First-principles data

compound	space group	system	method	result	observed
copper monoxide	P4_2/mmc, #131	-	DFT-PBE	lattice constant a 2.949 Å; lattice constant c 5.151 Å; density 5.898 g/cm³; mean distance to the nearest neighbour 1.958 Å; shortest distance between two atoms 1.958 Å	CuO (C2/c): density 6.515 g/cm³ (single crystal, X-ray density, X-ray diffraction)
VNbS4	P-6m2, #187	Co at the vanadium position, substituted fraction x = 1/4	PBE+D3(BJ)	lattice constant a 3.211 Å; lattice constant c 11.65 Å; mean distance from the doped site to its 6 nearest neighbours 2.309 Å; change in volume per atom -1.619 %	-
SnSeTe	P3m1, #156	-	PBE+D3(BJ)	lattice constant a 4.132 Å; lattice constant c 5.496 Å; density 6.648 g/cm³; mean distance to the nearest neighbour 2.899 Å; mean spacing of the layers 5.496 Å	-
Fe9Co7	Pm-3m, #221	Mn at the Fe position (next to 8 Fe), with 5.56% manganese	DFT-PBEsol	lattice constant a 5.626 Å; mean distance from the doped site to its 8 nearest neighbours 2.440 Å; change in volume per atom -0.044 %	-
zinc silicon nitride	R3m, #160	B at the Si position, with 25% boron	DFT-PBE	lattice constant a 3.013 Å; lattice constant c 15.57 Å; mean distance from the doped site to its nearest neighbour 1.442 Å; change in volume per atom -5.467 %	-
ordered Sr0.5Ca0.5	Pm-3m, #221	-	DFT-PBEsol	lattice constant a 4.495 Å; density 2.334 g/cm³; mean distance to the nearest neighbour 3.893 Å; mean distance from Sr to its 8 nearest neighbours 3.893 Å	-
In2Ga3AlN6	P3m1, #156	-	DFT (r2SCAN)	lattice constant a 3.283 Å; lattice constant c 16.15 Å	-
Fe4O3F5	Amm2	-	DFT-PBE	lattice constant a 6.043 Å; lattice constant b 7.084 Å; lattice constant c 6.387 Å	-
δ-titanium(III) nitride	-	B at the N position, substituted fraction x = 1/16	DFT-PBEsol	lattice constant a 4.219 Å; mean distance from the doped site to its 6 nearest neighbours 2.122 Å; change in volume per atom 1.049 %	-
K4CdP2	R-3m	-	DFT (r2SCAN)	lattice constant a 5.682 Å; lattice constant c 27.10 Å	a = 5.681 Å (single crystal, single-crystal X-ray diffraction)
HfNbSiGeO8	I-4m2, #119	N at the O position (next to 1 Si), with 4.17% nitrogen	DFT (LDA)	lattice constant a 6.531 Å; lattice constant c 6.059 Å; mean distance from the doped site to its nearest neighbour 1.670 Å; change in volume per atom -0.198 %	-
wurtzite cadmium(II) sulfide	P6_3mc, #186	Sb at the Cd position, with 5.56% antimony	DFT-PBEsol	lattice constant a 4.154 Å; lattice constant c 6.748 Å; mean distance from the doped site to its 4 nearest neighbours 2.725 Å; change in volume per atom 1.603 %	-
Nb2CSn MAX phase	P6_3/mmc, #194	-	DFT-PBEsol	lattice constant a 3.227 Å; lattice constant c 13.73 Å	a = 3.24, c = 13.8 Å (MAX phase)
indium metal	-	(001) slab, slab thickness of about 11 Å	DFT-PBEsol	lattice constant a 3.366 Å; mean distance to the nearest neighbour 3.308 Å; height between the outermost atoms 9.198 Å	-
VSiC2	P3m1, #156	-	DFT-PBEsol	lattice constant a 3.105 Å; lattice constant c 10.33 Å	-
CoPtSi2	Pmc2_1, #26	Au at the Pt position, with 12.5% gold	DFT (r2SCAN)	lattice constant a 3.403 Å; lattice constant b 5.908 Å; lattice constant c 5.279 Å; mean distance from the doped site to its 10 nearest neighbours 2.663 Å; change in volume per atom 0.553 %	-